With HSE06, we obtain for NaIn3P2Se2 [P-4m2] a calculated direct band gap of 1.576 eV. With RS-DDH, we obtain for BaLa2HfO6 [R3, rhombohedral] (at the lattice parameters of SrLa2HfO6) a calculated direct band gap of 6.607 eV. With r2SCAN, we obtain for Cs2MgH4 [I4/mmm, tetragonal] (under uniaxial strain of +0.8% in the [100] direction) a calculated direct band gap of 3.745 eV. Calculations on orthorhombic Bi2SiO5 [Cmc21, orthorhombic] (applied [001]–[010] shear of +2.4%) with r²SCAN+rVV10 yield a calculated direct band gap of 3.213 eV. With WC, we obtain for MgZn2Se3 [I-4m2, tetragonal] a calculated direct band gap of 1.531 eV. Calculations on SrTiIrIn [F-43m, cubic] with HSE06 yield a calculated direct band gap of 1.516 eV. With LC-ωPBE, we obtain for Ga2AlN3 [I-4m2, tetragonal] ([110] axis strained by +1.6%, remaining dimensions unchanged) a calculated direct band gap of 9.109 eV. In the lab, Ga2AlN3 (alloy, P63mc) shows a band gap of 4.09 eV (film, photoluminescence peak). With PBEsol, we obtain for CrVO4-type InPO4 [Cmcm] a calculated direct band gap of 2.736 eV. With HSE06, we obtain for RbCdGaBr6 [P312, trigonal] a calculated direct band gap of 3.663 eV. Calculations on α-SnS [Pnma, orthorhombic] (ε_biax = +2% in the (100) plane, all other strains zero) with HSEsol yield a calculated direct band gap of 1.857 eV. Experiment gives unstrained SnS (orthorhombic, Pnma) a smallest direct gap of 1.3 eV (bulk). With OFR2, we obtain for MgZn2Te3 [P31m, trigonal] a calculated direct band gap of 1.599 eV. Calculations on Ca2InIO6 [R3, rhombohedral] with HSE06 yield a calculated direct band gap of 2.955 eV. Calculations on cubic Hf3N4 (under uniaxial strain of +1.5% in the [110] direction) with LC-ωPBE yield a calculated direct band gap of 6.747 eV. Experiment gives unstrained Hf3N4 (cubic Th3P4 type, I-43d) a band gap of 1.8 eV (nearly direct; spectroscopy combined with theory, soft X-ray spectroscopy). With evGW0@r²SCAN, we obtain for ReAlGe [P4/nmm, tetragonal] a calculated direct band gap of 0.823 eV. Calculations on ordered Ga0.4Al0.6P0.2Sb0.8 [R3m, rhombohedral] (applied [0001]–[11-20] shear of +1.5%) with r²SCAN+D4 yield a calculated direct band gap of 0.430 eV. Calculations on CsHF [C2/m, monoclinic] (under an applied pressure of 1.5 GPa) with HSE06 yield a calculated direct band gap of 7.330 eV. Calculations on Cs4KCuO2S [P4/mmm, tetragonal] with HSE06 yield a calculated direct band gap of 2.198 eV. Calculations on Ba3CaTe4 [P4/mmm] with r²SCAN+D3(BJ) yield a calculated direct band gap of 1.900 eV. With r²SCAN0, we obtain for MgBeZn2S4 [R3m, rhombohedral] a calculated direct band gap of 4.932 eV. With HSE06, we obtain for Ca2SeF2 [I4/mmm, tetragonal] a calculated direct band gap of 4.127 eV and a directionally averaged hole effective mass (harmonic mean) of 0.659 mₑ. With HSE03, we obtain for MgZn5S2Se4 [Cm, monoclinic] (under uniaxial strain of -1% in the [001] direction) a calculated direct band gap of 2.567 eV. With TASK, we obtain for KLiTe [P-6m2, hexagonal] a calculated direct band gap of 4.495 eV. With HSE06, we obtain for ordered Ga0.25Al0.75As0.25Sb0.75 [Amm2, orthorhombic] (under an applied pressure of 2 GPa) a calculated direct band gap of 0.593 eV. With HSE06, we obtain for gamma-H2CdO2 ((001) in-plane biaxial strain of +3%) a calculated direct band gap of 3.522 eV. Calculations on Mo3S2Se3Te [Cm, monoclinic] with PBEsol yield a calculated direct band gap of 1.161 eV. With HSE06, we obtain for ordered Ga0.25Al0.75P0.5As0.5 [Pmm2, orthorhombic] (under an applied pressure of 6 GPa) a calculated direct band gap of 2.006 eV. With HSE06, we obtain for InAl2N3 [P-3m1, trigonal] (under an applied pressure of 1.5 GPa) a calculated direct band gap of 4.302 eV. With PBE0, we obtain for InSi2HS [P3m1, trigonal] a calculated direct band gap of 3.245 eV. Calculations on Al5C3N [P63mc, hexagonal] ((0001) in-plane biaxial strain of +1%) with HSE06 yield a calculated direct band gap of 2.542 eV. With HSE06, we obtain for ordered In0.2Al0.8Sb0.2As0.8 [Imm2, orthorhombic] a calculated direct band gap of 1.625 eV. With evGW0@r²SCAN, we obtain for TiAuAl [F-43m, cubic] a calculated direct band gap of 1.494 eV. With HSE06, we obtain for cubic double perovskite Cs2InBiCl6 a calculated direct band gap of 1.911 eV.